crystal  symmetry  system  functional  cell volume per atom [Å3/atom]  expt.
Ru₅Rh  P-6m2  -  LDA  13.2  -
CrMoCN  P-6m2  -  PET-MAD-S 1.6 (machine-learned potential)  9.3  -
InTe  Pm-3m  -  PBE  28.9  InTe (Fm-3m): volume = 29.22 Å³/atom (diffraction)
CuFeCoAu  Pmm2  biaxially strained by +1.6% in the (001) plane  EAM (force field)  12.8  -
CGeSi₁₀  Cm  -  PBE  18.8  -
SnGeO4  P21/c  -  MACE-MPA-0 (machine-learned potential)  11.1  -
Mg₃P₂  P-3m1  -  r²SCAN  19.4  Mg3P2 (Pn-3m): volume = 20.75 Å³/atom (diffraction)
CoNi₄Si₁₀  R-3m  at 6 gigapascals  SevenNet-l3i5 (machine-learned potential)  12.8  -
ordered Sn₀.₅Ge₀.₅P  R3m  -  MACE-MPA-0+D3(BJ) (machine-learned potential)  25.1  -
Ag2HgSi  F-43m  -  PBE+D3(BJ)  18.1  -
ordered W₀.₅Mo₀.₅O₂  P-6m2  -  LDA  11.0  -
La₂RuAl₈  P4/mmm  -  PBE  20.5  -
Ti2AgIn  P4mm  +1% uniaxial strain along [100]  LDA  17.0  -
Ta₂TiC₃  C2/m  uniaxially strained by -4.5% along [100]  PBE  10.6  -
K₂PbClF₆  Fm-3m  -  PET-MAD-S 1.6 (machine-learned potential)  21.2  -
TbFe₃NiC  P6/mmm  -  PBE  12.4  -
zinc-blende GaP  F-43m  -2% uniaxial strain along [110]  r²SCAN  20.0  unstrained GaP (F-43m): volume = 20.24 Å³/atom (diffraction)
GaAsP₂Te₆  R3  -  vdW-DF-cx  29.1  -
Pd₃Co  C2/c  -  PET-OMat-S (machine-learned potential)  14.4  -
PbHgSeTe  P3m1  -  WC  35.4  -
Cs₂SnBr₃I₃  R3m  -  TPSS  45.6  -
CaCdAsBr  P-6m2  -  MACE-MPA-0 (machine-learned potential)  31.2  -
SbGaN2  P3m1  -  LDA  15.5  -
Ga₃P₂As  Cc  -  GFN1-xTB (tight binding)  22.9  -
VSi₃C₄  P3m1  -  rev-vdW-DF2  10.7  -
NaAlSi  P4/nmm  biaxially strained by +0.5% in the (110) plane  PET-OMat-S (machine-learned potential)  21.1  unstrained NaAlSi (P4/nmm): volume = 21.03 Å³/atom (diffraction)
ordered Sn₀.₅Si₀.₅O₂  Pmmm  -  rigid-ion Morse (force field)  10.2  -
TiO2  P3121  +0.8% uniaxial strain along [1-100]  Buckingham (force field)  21.4  unstrained TiO2 (P42/mnm): volume = 10.41 Å³/atom (diffraction)
CuO  Fm-3m  at 8 GPa  PBEsol  8.8  CuO (C2/c) at ambient pressure: volume = 10.13 Å³/atom (diffraction)
ordered Ga₀.₅Al₀.₅P  Pmn2₁  -  LDA  19.9  -
Mg₂HfGeO₆  R3  -  PBE  10.9  -
GeWO5  I4mm  at 20 GPa  r2SCAN+SOC  14.1  -